First-principles data

Crystal  Space group  Functional  Result  experiment
RbK(BF4)2  R-3m  r²SCAN  density 2.86 g/cm³; energy above competing phases 8 meV/atom; cohesive energy 5.00 eV/atom  -
Al2CaP2  P63/mmc  GGA-PBEsol  density 2.47 g/cm³  -
In2S3  R-3c  r²SCAN  volume 22.3 Å³/atom  volume = 21.83 Å³/atom (diffraction)
Ta2Lu4O11  C2  GGA-PBE  net moment 0.00 μB/atom  -
NaClO4He4  Amm2  PBE0  volume 19.4 Å³/atom  -
Ge9As2Te9  Cm  r2SCAN+rVV10  calculated band gap 0.17 eV  -
Mo2Ta3Zr6C9  I4/mmm  r²SCAN  volume 12.8 Å³/atom  -
As2O3  Cc  r2SCAN+D4  density 4.08 g/cm³; energy above competing phases 7 meV/atom  As2O3 (cubic, Fd-3m): density = 3.86 g/cm³
RbCsO  R3m  r²SCAN  volume 31.5 Å³/atom  -
Pt3CrO8  P2/m  r²SCAN  largest atomic moment 1.98 μB; magnetisation 0.19 T; size of the spin polarisation at Fermi level 90 %; lead of parallel spins over the best other order 6 meV per magnetic atom  -
V2NaSe4  Pnnm  r²SCAN  energy of formation -1.00 eV/atom  -
FeGd3O6  Cmc21  r2SCAN+U  density 7.45 g/cm³; energy above competing phases 9 meV/atom  -
Ir2BaB2  I4/mmm  GGA-PBE  net moment 0.00 μB/atom  -
PtPdLiAs  P4/nmm  r²SCAN  volume 14.3 Å³/atom  -
MnKF3  I4/mcm  r²SCAN  energy of formation -3.00 eV/atom  -
Mn3TeS2  Cmcm  r²SCAN  largest atomic moment 4.31 μB; magnetisation 0.00 T; lead of parallel spins over the best other order -189 meV per magnetic atom  -
EuBO3  R3m  r2SCAN+rVV10  volume 11.2 Å³/atom  EuBO3 (P-1): volume = 11.64 Å³/atom (diffraction)
AgCaN  P4/mmm  r²SCAN  density 5.23 g/cm³; cohesive energy 3.60 eV/atom; states at Fermi level 0.205 per eV per atom  -
NaAs2F7  Imm2  r2SCAN, on the structure from r2SCAN+rVV10  electronic permittivity in r2SCAN 2.43  -
MnKF4  P-1  GGA-PBEsol  density 3.09 g/cm³  -
BiBaLi  P63/mmc  r²SCAN  volume 33.6 Å³/atom  -
AgTeS  Cc  r²SCAN  net moment 0.00 μB/atom  -
Tl2LiBr6  P-1  HSE  calculated band gap 1.82 eV  -
Y3Pd2  R-3  r²SCAN  density 6.49 g/cm³; energy above competing phases 13 meV/atom; cohesive energy 4.84 eV/atom; states at Fermi level 1.03 per eV per atom  -